First-principles data

With r2SCAN50, we obtain for InGaAl8As4P6 [Pm] (-0.75% biaxial strain in the (001) plane) a computed minimum direct band gap of 4.163 eV.
In the lab, Hf3N4 (I-43d) shows a band gap of 2.05 eV (soft X-ray absorption and emission spectroscopy). Calculations on cubic Hf3N4 [I-43d] with HISS yield a computed minimum direct band gap of 2.444 eV and a harmonic average of the effective mass of holes over crystal directions of 0.485 m_0.
Calculations on O6 Sb2 Te1 [Aea2] with DFT-r2SCAN yield a computed minimum direct band gap of 0.983 eV.
With GLLB-SC, we obtain for Cl1 Cs1 O2 [Cmcm] (+1.5% biaxial strain in the (100) plane) a computed minimum direct band gap of 5.295 eV.